compound; symmetry; functional; volume per atom [Å3/atom]; observed
monoclinic InNi₂Dy₄Ge₄; C2/m, monoclinic; r²SCAN; 19.6; volume 19.69 Å³/atom (293 K, diffraction)
cubic SnCaNaK; F-43m, cubic; r²SCAN; 30.6; -
monoclinic RhNiSr₂O₆; C2/m, monoclinic; r²SCAN+U; 12.8; -
RbRu(CN)3; Fm-3m; r²SCAN+rVV10; 17.3; -
hexagonal AuCaSi; P-6m2, hexagonal; r²SCAN; 21.3; -
tetragonal Ag₂SrO₄; I4₁/a, tetragonal; r²SCAN; 13.8; -
orthorhombic ZnMgS₂; Pna2₁, orthorhombic; r²SCAN; 21.1; -
cubic Ca₃KSiCl₃; Pm-3m, cubic; HSEsol; 25.9; -
orthorhombic In₂Zn₄Ni₉Ca₃; Cmmm, orthorhombic; r²SCAN; 15.6; -
trigonal Pt₃Bi₄Se₃; P31m, trigonal; r²SCAN+rVV10; 27.5; -
tetragonal BeCa₃ON₂; P4/mmm, tetragonal; r²SCAN; 14.2; -
monoclinic Bi₂Ir; C2/m, monoclinic; r²SCAN; 25.9; -
monoclinic CoLi₅O₄; C2, monoclinic; r²SCAN; 9.3; -
MnOsO4; P21/c; r²SCAN; 10.1; -
trigonal SeCl₄O₄; P-3, trigonal; r²SCAN+D4; 20.5; -
cubic K₃SbS₄ (potassium thioantimonate); I-43m, cubic; HSE06; 29.9; K3SbS4 (Cmc21): volume 29.12 Å³/atom (diffraction)